Computed values

Calculations on Mn7Li4O16 (space group R-3m, no. 166) with r2SCAN+U yield a density of 4.01 g cm⁻³, a signed distance to the hull of all other phases (positive above) of 101 meV/atom and a total density of states (TDOS) at E_F of 0.27 per eV per atom.

With r²SCAN, we obtain for Pd2RhSbTe2 (space group Pnma) a density of 9.13 g cm⁻³, a cohesion energy of 3.83 eV atom⁻¹ and a total density of states (TDOS) at E_F of 0.556 per eV per atom.

Calculations on In2Ge2O7 (space group Fd-3m, no. 227) (ion: H, by: interstitial, directions: 3) with a search for hops corrected in HSE06 (with a learned potential, which alone relaxed some or all structures) (remark: here with no correction for the supercell's size) yield an E_m (H_i, 3D, HSE06) of 0.46 eV.

With r²SCAN, we obtain for CsAuSn15Te15 (space group P1) a formation energy of -0.3 eV atom⁻¹.

With r²SCAN, we obtain for CaBaLi3PN4 (space group P-1, no. 2) a volume per atom of 12 Å³/atom.

Calculations on VSr3O5 (space group P4212, no. 90) with r²SCAN (remark: the magnetic order is undecided) yield a magnetization M of 0.1 μB per atom.

With r²SCAN, we obtain for Zr2KON2 (space group P3m1, no. 156) a magnetization M of 0.0 μB per atom.

With r2SCAN+rVV10, we obtain for Ag2RaSiSe4 (space group I222, no. 23) a formation energy of -0.9 eV atom⁻¹.

With r²SCAN, we obtain for the (100) surface plane of Be2Ta3Si (space group Fd-3m, no. 227) a surface formation energy of 2.4 J m-2.

With r²SCAN, we obtain for the (100) surface plane of V2NbO6 (space group P21, no. 4) (remark: on (100), with the saddle 0.06 eV below the gas) a r²SCAN barrier height E_b for dissociative chemisorption of gaseous H2O of 0.00 eV.

With r²SCAN, we obtain for the (001) surface of BaPtAl3 (space group I4mm) a surface formation energy of 1.0 J m-2.

With a Pourbaix diagram (r2SCAN, with tabulated energies of ions and oxides), we obtain for Ga8Hg14CuAg8GdS32 (space group P-4, no. 81) (pH: 7) a thermodynamic driving force for aqueous decomposition at pH 7 and a potential of 1.23 V of 3.75 eV atom⁻¹, an atomic fraction lost to dissolution or gas evolution at pH 7 and 1.23 V (excluding O and H) of 86 % and a volume of oxygen-bearing solid decomposition products relative to the original volume at 1.23 V and pH 7 of 0.2.